Within r2SCAN+rVV10, PbAl4Sb4S [R3m] is found to have a volume of 30 Å³ per atom.
Zr₃C₂Si [P6₃/mmc, no. 194] was studied in HSE06, where its volume equals 15 Å³ per atom.
LaIrGa₃ [I4mm, no. 107] was studied in SOGGA, where its volume equals 19 Å³ per atom.
GePb₃C₃Sn [Cm, no. 8] was studied in HSE06, where its volume equals 20 Å³ per atom.
Within r2SCAN, InAlN₂ [R3m, no. 160] (under biaxial strain of +1.5% in the (101̄0) plane) is found to have a volume of 13 Å³ per atom.
PbTe [P6₃/mmc, no. 194] (uniaxial [112̄0] strain of -1.6%) was studied in PBEsol, where its volume equals 34 Å³ per atom. As measured, unstrained PbTe (Fm-3m) has a volume of 33.60 Å³/atom (diffraction).
Mo [R3̄m, no. 166] was studied in PET-OMAD-S (machine-learned potential), where its volume equals 16 Å³ per atom. In the lab, Mo (Im-3m) shows a volume of 15.58 Å³/atom (diffraction).
Within PBEsol, SrSnS₃ [Pnma, no. 62] is found to have a volume of 23 Å³ per atom.
HfTi₂SiO₈ [Cmm2, no. 35] (pressure: 3 GPa) was studied in PBEsol, where its volume equals 10 Å³ per atom.
Ta₆Nb [R3̄, no. 148] was studied in r2SCAN+SOC, where its volume equals 18 Å³ per atom.
MgZrIrIn [F4̄3m, no. 216] was studied in PET-MAD-S 1.6 (machine-learned potential), where its volume equals 18 Å³ per atom.
wolframite-type InVO4 [P2/c] was studied in PBEsol, where its volume equals 11 Å³ per atom. When InVO4 (Cmcm) is measured, the volume is 13.53 Å³/atom (diffraction).